Computed values

Hf1 Mo1 S6 Ti1 (space group R3, #146) by PBEsol => net magnetization 0.17 Bohr magnetons per atom
Bi1 P2 Sc3 (space group P6₃/mmc, #194), ε_[0001] = -1.5%, uniaxial by r2SCAN => average strain perpendicular to the loading direction 0.519 %
As3 Mo1 Nb1 (space group C2/m, #12), -2.4% (100) biaxial strain by PBEsol => volume 17.1 Å3/atom
PbSiP2 (space group I-42d), on the lattice of CdSiP2 by r2SCAN => average nearest-neighbour interatomic distance 2.294 Å, mean Pb-site bond distance (CN = 4) 2.706 Å
Fe3 Ga1 Mg2 (space group R3̄m, #166) by HSE06 => net magnetization 1.46 Bohr magnetons per atom
Lu3SnC (space group Pm-3m) by r2SCAN => density of electronic states g(E) within roughly 0.2 eV on either side of the Fermi level 0.390 states/eV per atom, polycrystalline shear modulus in the Voigt-Reuss-Hill approximation 75.81 GPa, VRH-averaged elastic modulus E 180.6 GPa, C11 214.4 GPa, C12 38.89 GPa, C44 68.74 GPa
Al3 Cd1 La4 (space group C2/m, #12) by PET-OMAD-S (machine-learned potential) => polycrystalline shear modulus in the Voigt-Reuss-Hill approximation 33.65 GPa, VRH-averaged elastic modulus E 83.65 GPa, ν (Hill average) 0.243, polycrystalline longitudinal elastic wave velocity v_l 4.059 km/s, S-wave velocity of the polycrystalline material 2.365 km/s, Debye characteristic temperature from elastic data 264.2 K
Mn4 Nb5 Ru1 (space group P4/mmm, #123) by LDA => density of electronic states g(E) within roughly 0.2 eV on either side of the Fermi level 0.522 states/eV per atom
GeInSbTe4 (space group Cm) by rev-vdW-DF2 => density of electronic states g(E) within roughly 0.4 eV on either side of the Fermi level 0.277 states/eV per atom
F6 Fe1 Nb1 (space group Fm3̄m, #225), magnetic ordering: ferromagnetic by vdW-DF2 => net magnetization 0.38 Bohr magnetons per atom
As2 La1 Mg2 (space group P3̄m1, #164), +3% (0001) biaxial strain by PET-MAD-S 1.6 (machine-learned potential) => volume 25.1 Å3/atom
S2 Se2 V1 Zr1 (space group P6̄m2, #187) by HSE06+D3(BJ) => density of electronic states g(E) within roughly 0.2 eV on either side of the Fermi level 0.126 states/eV per atom, DOS spin polarization near E_F 51.40 %, largest local spin magnetic moment μ_spin 1.330 Bohr magnetons
In2 O7 Ti2 (space group C2/m, #12), +2% biaxial (001) strain at constant perpendicular cell length by HSE06 => calculated electronic band gap 4.57 eV
C4 Nb1 Zr4 (space group I4/m, #87) by PET-OMat-S (machine-learned potential) => E_f -0.80 eV atom⁻¹
P1 S1 U1 (space group P4/nmm, #129) by PBEsol => net magnetization 0.67 Bohr magnetons per atom [lab value: saturation moment per atom 0.3433 μB (single crystal, 20 K, vibrating-sample magnetometry)]
C3 Mo2 Y2 (space group C2/m, #12) by PBEsol => volume 14.4 Å3/atom